alpha-AlAsO<sub>4</sub> (-0.75% biaxial strain in the (0001) plane) was studied in HSE06, where its lattice parameter a equals 5.071 Å, its lattice constant c equals 11.37 Å, its mass density equals 3.265 g/cm3, its mean nearest-neighbor separation equals 1.681 Å, its minimum first-shell distance around Al equals 1.745 Å and its d<sub>max</sub> from Al to its first coordination shell equals 1.750 Å. Measurements on unstrained AlAsO4 (P3221) find a = 5.027, c = 11.213 Å (293 K, X-ray diffraction). Measurements on unstrained AlAsO4 (alarsite, P3121) find a density of 3.32 g/cm³.
Within r2SCAN, monoclinic Ag5 Ir2 (C2/m, No. 12) is found to have a lattice parameter a of 9.423 Å, a b lattice parameter of 3.949 Å, a lattice constant c of 6.241 Å, a mass density of 13.27 g/cm3, a mean nearest-neighbor separation of 2.696 Å and a β (conventional cell) of 95.48 °.
Within r2SCAN, Sn2SiGe3 (P3m1) is found to have a lattice parameter a of 4.199 Å, a lattice constant c of 10.32 Å, a mass density of 5.095 g/cm3 and a mean nearest-neighbor separation of 2.544 Å.
triclinic Cl5 H2 In1 (P1, No. 1) was studied in r²SCAN+D3(BJ), where its lattice parameter a equals 5.183 Å, its b lattice parameter equals 6.488 Å, its lattice constant c equals 6.686 Å, its mass density equals 2.544 g/cm3 and its mean nearest-neighbor separation equals 1.769 Å.